1. Ba2MnTeO6 in Fm-3m, (001) in-plane biaxial strain of -0.75%: r²SCAN (remark: not the ground state) lowest optical phonon at the zone centre (negative if imaginary) 109.0 cm⁻¹
2. PrMn2SiGe in Cmcm: GGA-PBEsol energy of formation -0.52 eV per atom
3. Cd2STe in I41/amd: MACE-MPA-0 (machine-learned potential) energy of formation -0.37 eV per atom
4. MgAgZn2 in Cmmm: GGA-PBEsol volume 16.1 Å³ per atom
5. BeAg2SnS4 in I-42m: HSE volume 21.2 Å³ per atom
6. CsI2 in C2/m, +2% (100) biaxial strain, out-of-plane dimension fixed: LDA calculated band gap 1.55 eV
7. MgCdZn2S4 in R3m, uniaxial strain ε = -1.2% along [11-20]: MS1 calculated band gap 2.17 eV
8. In4SbAs5 in Imm2: r²SCAN+SOC (remark: doubtful: it includes the strain energy of another functional's geometry) energy of formation -0.19 eV per atom
9. cubic ZnTe, uniaxial strain ε = +0.5% along [111]: PET-OMat-S (machine-learned potential) mean lattice thermal conductivity at 300 K 13.38 W/(m K), lattice thermal conductivity across the c axis at 300 K 13.32 W/(m K), lattice thermal conductivity along the c axis at 300 K 13.51 W/(m K), mean lattice thermal conductivity at 300 K with a single isotope of each element 13.78 W/(m K) [measured: unstrained ZnTe (F-43m): thermal conductivity = 18 W/(m K) (300 K), thermal conductivity = 0.18 W/(cm K) (300 K, lattice part); unstrained ZnTe (cubic, F-43m): thermal conductivity = 0.18 W/(cm K) (300 K)]
10. SrZn2Ge2 in P-3m1, keeping the SrSn2Ge2 lattice: r²SCAN mean distance to the nearest neighbour 2.783 Å, mean distance from the Zn site to its 4 nearest neighbours 2.756 Å
11. ZrWV4 in F-43m: MACE-MPA-0 (machine-learned potential) volume 15.3 Å³ per atom
12. Ta2Al in P63/mmc: HSEsol+SOC calculated band gap 0.00 eV [measured: Ta2Al (P42/mnm): band gap = 0 eV (metallic, no gap)]
13. antiperovskite La3SnN: BEEF-vdW volume 26.9 Å³ per atom
14. V3Te2 in I4/mmm: vdW-DF3-opt2 (remark: doubtful: it includes the strain energy of another functional's geometry) energy of formation -0.18 eV per atom
15. LiBaAs in P63/mmc: HSE calculated smallest direct gap 1.559 eV
16. TiPt3In2 in P4/mmm: MACE-MPA-0 (machine-learned potential) (remark: doubtful: it relaxed to a cell whose proportions differ from the given one's by over 8%) elastic constant C44 51.86 GPa, Poisson's ratio (Hill average) 0.395